When CaLi2O2 [P-3m1] is calculated with DD-r2SCANH, the theoretical VBM–CBM gap is 7.5 eV.
We ran DD-r2SCANH with spin-orbit coupling on BaHfO9Si3 [P-6c2] and found that its theoretical VBM–CBM gap is 8.4 eV.
We ran DFT-HSE06 on LiBe4AlN4 [C2/m] and found that its theoretical VBM–CBM gap is 5.4 eV.
We ran DFT-PBEsol on CSn2Ta2 [P-3m1] and found that its theoretical VBM–CBM gap is 0.0 eV.
When antiperovskite ClLi3O is calculated with DFT-r2SCAN, the theoretical VBM–CBM gap is 5.6 eV.
When BaCa [Pm-3m] is calculated with r2SCAN+rVV10, the theoretical VBM–CBM gap is 0.0 eV.
We ran DFT-HSE06 on AgLuS2 [I41md] and found that its theoretical VBM–CBM gap is 1.9 eV.
We ran DD-r2SCANH on Al5B11Be4O28 [P1] and found that its theoretical VBM–CBM gap is 10.5 eV.
We ran DFT-HSE06 on Ga5Hg4In3S16 [I-4] and found that its theoretical VBM–CBM gap is 2.4 eV.
When ClNd4O4P [P-3m1] is calculated with DFT-HSE06 (remark: 4f levels left out), the theoretical VBM–CBM gap is 1.2 eV.
When InSe2Y [R-3m] is calculated with DFT-r2SCAN, the theoretical VBM–CBM gap is 1.0 eV.
When CsBO2 [Cmc21] is calculated with r2SCAN+rVV10, the theoretical VBM–CBM gap is 4.2 eV.
We ran DFT-r2SCAN on Na3O4Ta [C2/c] and found that its theoretical VBM–CBM gap is 5.3 eV.
When BaHf2Pd2 [I4/mmm] (spin-restricted) is calculated with DFT-r2SCAN, the theoretical VBM–CBM gap is 0.0 eV.
When F7PbSc [Imma] is calculated with DFT-HSE06, the theoretical VBM–CBM gap is 5.7 eV.
Measurements on AlGaO3 (alloy, R-3c) find a band gap of 6.45 eV (film, XPS energy-loss onset). When monoclinic AlGaO3 is calculated with r2SCAN+rVV10, the theoretical VBM–CBM gap is 4.2 eV.
We ran DFT-HSE06 on gamma-Cl3CsPb and found that its theoretical VBM–CBM gap is 3.1 eV.
When F4KLa [I4_1/amd] is calculated with DFT-r2SCAN, the theoretical VBM–CBM gap is 7.2 eV.
When Ga2SbP [I-42d] is calculated with DFT-HSE06, the theoretical VBM–CBM gap is 1.6 eV.
When Na3IrCl6 [P-31c] is calculated with DFT-HSE06, the theoretical VBM–CBM gap is 3.8 eV.
In the lab, Cu5NaS3 (P6322) shows an optical gap of 0.49 eV (hydrothermally synthesised, diffuse reflectance). We ran DFT-HSE06 on Cu5NaS3 [P6_322] and found that its theoretical VBM–CBM gap is 0.0 eV.
When Ruddlesden–Popper NaO4TiY [P-42_1m] is calculated with DFT-HSE06, the theoretical VBM–CBM gap is 4.3 eV.
Experimentally, As2O3 (phase not stated) has a band gap of 4.0 eV. We ran DD-r2SCANH with spin-orbit coupling on As2O3 [Cmc2_1] and found that its theoretical VBM–CBM gap is 6.2 eV.
We ran DFT-r2SCAN on MgN6ScW3 [P-31m] and found that its theoretical VBM–CBM gap is 0.0 eV.
When AgF4NbO [C2] is calculated with r2SCAN+rVV10, the theoretical VBM–CBM gap is 3.1 eV.
When RbKCuP [Pnma] is calculated with DFT-HSE06, the theoretical VBM–CBM gap is 1.9 eV.
When Pd2InAl [P21] is calculated with DFT (LDA), the theoretical VBM–CBM gap is 0.0 eV.
We ran DFT-HSE06 on BrClNb2O4 [P-1] and found that its theoretical VBM–CBM gap is 2.7 eV.
When InLuO3 [R-3] is calculated with DFT-HSE06, the theoretical VBM–CBM gap is 4.4 eV.
When Ga2MgSe4 (I-4) is measured, the band gap is 2.96 eV (defect chalcopyrite-like, tetragonal, powder, 300 K, UV-Vis-NIR diffuse reflectance). We ran DFT-HSE06 on defect chalcopyrite Ga2MgSe4 and found that its theoretical VBM–CBM gap is 3.0 eV.
When As4Nb5 [I4/m] is calculated with DFT-PBE, the theoretical VBM–CBM gap is 0.0 eV.
When AgI2Tl [I4/mcm] is calculated with r2SCAN+rVV10, the theoretical VBM–CBM gap is 1.8 eV.